| compound | space group | theory | remark | theoretical energy band gap [eV] | measured |
|---|---|---|---|---|---|
| tetragonal Mn₂Ni₄GaAl | P4/mmm | r2SCAN | - | 0.00 | - |
| monoclinic Rh₅B₂ | C2/c | r2SCAN | - | 0.00 | - |
| Ba6PtS | R-3 | HSE06 | - | 0.00 | - |
| tetragonal U₂MnCo₃Si₄ | P-4m2 | HSE06 | - | 0.00 | - |
| tetragonal CuAl₃P₂Se₂ | P-4m2 | HSE06 | - | 1.91 | - |
| hexagonal SrAgGa | P6₃/mmc | r2SCAN | - | 0.00 | - |
| C10H12FeN6O2PdS4 | P-1 | HSE06 | - | 1.39 | - |
| triclinic Ba₂Fe₅Ge₄ | P-1 | r2SCAN | - | 0.00 | - |
| monoclinic Bi₂AlS₄Cl | C2/m | HSE06 | - | 2.49 | - |
| scheelite-type YVO₄ | I4₁/a | HSE06 | - | 4.40 | YVO4 (I41/amd): band gap = 3.5 eV (host of activated phosphor) |
| monoclinic K₃LaU₂Te₆ | C2/m | HSE06 | - | 1.37 | - |
| monoclinic Sn₅S₂Br₆ | C2/m | HSE06 | - | 1.96 | - |
| monoclinic Na₂HfGeSe₄ | P2/m | HSE06 | - | 0.93 | - |
| monoclinic Rb₃HoY₂Se₆ | C2/m | HSE06 | 4f levels left out | 2.75 | - |
| trigonal Li₃SmSb₂ | P-3m1 | r2SCAN | 4f levels left out | 0.00 | - |
| trigonal KTlReF₆ | P-31c | HSE06 | - | 3.63 | - |
| La2IrPd3In2 | P3m1 | r2SCAN | - | 0.00 | - |
| monoclinic Rb₂BaV₃F₁₂ | C2/m | HSE06 | - | 0.00 | - |
| orthorhombic BiCoO₃ | Pnma | r²SCAN+U | - | 1.10 | BiCoO3 (tetragonal perovskite, P4mm): band gap = 1.7 eV (powder, soft X-ray emission and absorption) |
| tetragonal LiTl₂AgTe₄ | I-4 | HSE06 | - | 0.79 | - |
| rhombohedral AgNiS₂ | R-3m | HSE06 | - | 0.00 | - |
| trigonal Ba₃Yb₂MoO₉ | P-3m1 | HSE06 | - | 3.06 | - |
| monoclinic TlCr₂PaO₈ | C2/m | HSE06 | - | 2.05 | - |
| orthorhombic Ba₅AlRu₂O₁₁ | Pnma | HSE06 | - | 1.98 | - |